Calculated properties

Q: What does DFT (LDA) give for Ag5PdAl (space group P1) (at 4 GPa)?
A: The calculated band gap is 0.00 eV.

Q: What does LAK give for Ba2IrPtS6 (space group Fm-3m)?
A: The calculated band gap is 0.00 eV.

Task: estimate the DFT (PBEsol) result for CdMnSe2 (space group Cm) (-0.8% biaxial strain in the (001) plane).
Answer: calculated band gap 0.85 eV

Q: What does WC give for CaTiSeO6 (space group P312)?
A: The calculated band gap is 1.99 eV.

Task: estimate the hybrid DFT (HSE06) result for MnN (manganese mononitride) (space group I4/mmm) ((001) biaxial strain, ε_∥ = +2%, ε_⊥ = 0).
Answer: calculated band gap 0.00 eV

Task: estimate the M08-HX result for B6P5As (space group Cm).
Answer: calculated band gap 3.97 eV

Task: estimate the hybrid DFT (HSE06) result for Sc3InN4 (space group C2/c) (biaxial ε_∥ = +3%, (001) plane).
Answer: calculated band gap 1.95 eV

When CoPt (P4/mmm) is measured, the band gap is 0 eV (metallic, no gap).
Task: estimate the PBEsol+SOC result for CoPt (space group P4/nmm).
Answer: calculated band gap 0.00 eV

Task: estimate the DFT (PBEsol) result for AlGaS3 (space group Pmm2) (constrained to the AlGaSe3 lattice).
Answer: calculated band gap 1.43 eV

When Ta2Se (P4/nmm) is measured, the band gap is 0 eV (a metal, no gap).
Q: What does vdW-DF give for Ta2Se (space group P4/nmm)?
A: The calculated band gap is 0.00 eV.

Q: What does DFT (r2SCAN) give for AuTaNbSb3 (space group I2_12_12_1)?
A: The calculated band gap is 0.00 eV.

Task: estimate the HISS+SOC result for In4Ga3N6Sb (space group R3m).
Answer: calculated band gap 0.00 eV

Task: estimate the DFT (PBEsol) result for LaCuAuSn2 (space group I-4m2).
Answer: calculated band gap 0.00 eV

Task: estimate the DFT (PBEsol) result for PdNiSi2 (space group P4mm).
Answer: calculated band gap 0.00 eV

Task: estimate the hybrid DFT (HSE06) result for LiTiCoSn (space group F-43m).
Answer: calculated band gap 1.56 eV

Q: What does hybrid DFT (HSE06) give for TlSe-type InGaTe2?
A: The calculated band gap is 0.22 eV.

Q: What does SOGGA give for Zr2AgAuZn4 (space group Amm2)?
A: The calculated band gap is 0.00 eV.

Q: What does vdW-DF3-opt2 give for YCu2Si (space group Cmcm)?
A: The calculated band gap is 0.00 eV.

Q: What does rMS-RPBEl give for Rb4Te3Se (space group Pm) (biaxial ε_∥ = -3%, (001) plane)?
A: The calculated band gap is 1.11 eV.

Task: estimate the M06-SX result for Sr3NiN2O (space group P4/mmm) (+1.5% biaxial strain in the (001) plane).
Answer: calculated band gap 2.75 eV

Task: estimate the TM result for La2Mo2C3 (space group C2/m).
Answer: calculated band gap 0.00 eV

Q: What does DFT (LDA) give for GeSiC (space group I4_1md)?
A: The calculated band gap is 0.00 eV.

Task: estimate the HSE06+D3(BJ) result for C10H10F6IN2P (space group C2/m) (-1.5% biaxial strain in the (100) plane).
Answer: calculated band gap 4.69 eV

Q: What does DFT (r2SCAN) give for UFeS3 (space group Cmcm)?
A: The calculated band gap is 0.00 eV.

Q: What does hybrid DFT (HSE06) give for Ca2MnO3 (space group Immm) ([010] axis strained uniaxially by +1.2%)?
A: The calculated band gap is 4.11 eV.

Task: estimate the hybrid DFT (HSE06) result for Ag2CdGeSSe3 (space group Aem2).
Answer: calculated band gap 1.05 eV

Q: What does DFT (r2SCAN) give for PdRu6 (space group R-3m)?
A: The calculated band gap is 0.00 eV.

Task: estimate the hybrid DFT (HSE06) result for TiCoP (space group F-43m).
Answer: calculated band gap 2.06 eV

Task: estimate the hybrid DFT (HSE06) result for CaMnAs2 (space group I4/mmm) (at 1.5 gigapascals).
Answer: calculated band gap 0.00 eV

Task: estimate the EV93 result for BaPbAu2As2 (space group P-3m1) (on the lattice of BaCaAu2As2).
Answer: calculated band gap 0.00 eV

Task: estimate the SCAN0 result for NiPtO4 (space group P-3m1) (uniaxially strained by -3% along [0001], zero transverse strain).
Answer: calculated band gap 2.18 eV

Task: estimate the PBEsol+DMFT result for BeCu4S5 (space group R3m) (-1% biaxial strain in the (11-20) plane).
Answer: calculated band gap 0.00 eV